compound & symmetry & case & experiment & theory & remark & result \\
\hline
tetragonal PtPd2Si2 & No. 127 & - & - & WC & doubtful: it includes the strain energy of another functional's geometry & formation energy -0.55 eV per atom \\
trigonal InGeAsS & No. 156 & - & - & rev-vdW-DF2 & - & hole conductivity effective mass (directional harmonic mean) 0.252 m0; Hill-averaged shear modulus G_H 20.15 GPa; E_VRH 49.73 GPa; C11 93.69 GPa; C12 22.37 GPa \\
monoclinic ordered Mo0.75W0.25O3 & No. 8 & -1.2% biaxial strain in the (001) plane & - & r2SCAN meta-GGA & - & cell parameter a 10.58 angstrom; unit-cell edge length b 10.57 angstrom; c lattice constant 4.009 angstrom; mass density 4.918 g/cm^3; average nearest-neighbor distance ⟨d_NN⟩ 1.754 angstrom; minimum distance from Mo to its nearest neighbors 1.712 angstrom \\
PbHg4Se5 & Imm2 & - & - & r2SCAN meta-GGA & - & formation energy -0.28 eV per atom \\
YTi2Al6 & P6/mmm & - & - & HSE06 hybrid DFT & - & cell volume per atom 17.4 Å^3/atom \\
double perovskite LiLa2NbO6 & - & +4.5% shear strain between [001] and [010] & - & BEEF-vdW & - & E_strain 5.216 meV atom⁻¹; τ 2.788 GPa \\
tetragonal CuMn2InTe4 & No. 121 & - & - & DFT (PBEsol) & - & compression modulus 46 GPa \\
hexagonal CaZnGe & No. 194 & on the lattice of CaZnSi & - & r2SCAN meta-GGA & - & product of resistivity and electron mean free path along the c direction 88.48 10⁻¹⁶ Ω m² \\
K5H4I & Immm & - & - & PBEsol+D3 & - & cell volume per atom 27.1 Å^3/atom \\
Mg2Si & Fm-3m & -1% biaxial strain in the (111) plane & unstrained Mg2Si (Fm-3m): highest zone-centre phonon = 267 cm⁻¹ (at 300 K) & SevenNet-0+D3(BJ) (machine-learned potential) & without LO-TO splitting & top zone-centre optical mode 267 cm^-1 \\
rhombohedral Lu2Sc3In2N7 & No. 160 & - & - & mTASK & - & theoretical bandgap energy 1.55 eV \\
orthorhombic Cu2SiO3 & No. 36 & -1.6% biaxial strain in the (100) plane & - & rVV10 & without LO-TO splitting & top zone-centre optical mode 1098 cm^-1 \\